Simulation summary

Within r²SCAN, the (100) face of orthorhombic Nb2WMo4 (Fmm2) (d_slab = 4.7 Å) is found to have a mean nearest-neighbour distance of 2.525 Å, a film thickness t from the outermost nuclear positions of 3.109 Å and a shortest nearest-neighbor distance of 2.430 Å.
Neutral S on the P site in a sheet of CaPS3 (simulation box of 40 atoms) was studied in r²SCAN+D3(BJ)-ATM (remark: doubtful), where its CBM depth below vacuum equals 4.7 eV.
Within DFT-LDA, the (100) face of tetragonal MgZn2Al2 (I4/mmm) (d_slab = 5.8 Å) is found to have an electron work function of 4.1 eV.
Neutral Mn on the Ga site in hexagonal Mn4ZnGaC2 (P-6m2) (simulation box of 32 atoms) was studied in r²SCAN, where its average outward relaxation of the first-neighbor shell around the defect equals 0.022 Å and its largest atomic shift in the host crystal equals 0.050 Å.
triclinic CoPd2Ge8 (P-1) was studied in HSE, where its N(E) within ~0.4 eV of E_F equals 0.302 states/eV per atom.
Ir3RuO8 (R-3) was studied in MACE-MPA-0 (machine-learned potential), where its transverse elastic wave velocity in the polycrystal equals 3.284 km s⁻¹ and its Debye temperature from elastic constants equals 504.8 K.
Within GGA-PBEsol, the (11-20) face of hexagonal HfZrAsP (P-6m2) (d_slab = 7.4 Å) is found to have a calculated VBM–CBM gap of 0.0 eV.
Neutral S on the Sn site in a sheet of ZrSnS4 (simulation box of 36 atoms) was studied in r²SCAN+D3(BJ)-ATM (remark: doubtful), where its ionisation energy equals 6.9 eV.
A 2D sheet of 2H-vanadium(IV) sulfide (1-layer slab) was studied in r²SCAN+rVV10, where its net spin moment equals 0.3 μB/atom.
Within r²SCAN-L, a substitutional La impurity at the Pu site in fcc plutonium(II) hydride (site fraction 1/8) (remark: not the ground state) is found to have a N(E) within ~0.4 eV of E_F of 0.855 states/eV per atom, a DOS spin polarization near E_F of 65.22 %, a total spin moment m_s of the cell of 36.59 μ_B and a max. atomic spin moment m_s of 5.163 μ_B.
A 2D sheet of monoclinic HfZrV2S8 (C2/m) (1-layer slab) was studied in HSE06+D3(BJ) (remark: doubtful: the cells may differ in a second way, such as a distortion that only some of them made, so their differences needn't come from the stated change), where its calculated VBM–CBM gap equals 0.4 eV.
In the lab, NbN (Fm-3m) shows a volume of 10.47 Å³/atom (diffraction). cubic NbN (niobium(III) nitride) (Pm-3m) was studied in SOGGA, where its V/N equals 12 Å^3/atom.
Within r²SCAN, the (10-10) face of hexagonal La3CSb (P63/mmc) (d_slab = 18.1 Å) is found to have a surface formation energy of 0.6 J/m².
Within HISS, the (010) face of monoclinic Ga5PAs2Sb2 (Cm) (d_slab = 8.2 Å) is found to have a calculated VBM–CBM gap of 1.7 eV.
A substitutional Au impurity at the Cu site in tetragonal CoCuIn2 (P4/mmm) (site fraction 1/8) was studied in r²SCAN, where its unit cell dimension a equals 3.216 Å, its cell length c equals 6.220 Å, its ⟨d⟩ from the doped site to its 14 NNs equals 2.993 Å and its relative change in volume per atom equals 1.505 %.
Neutral B on the N site in tetragonal Y2CoNiB2N2 (P-4m2) (simulation box of 32 atoms) was studied in HSE12s, where its N(E) within ~0.4 eV of E_F equals 0.227 states/eV per atom.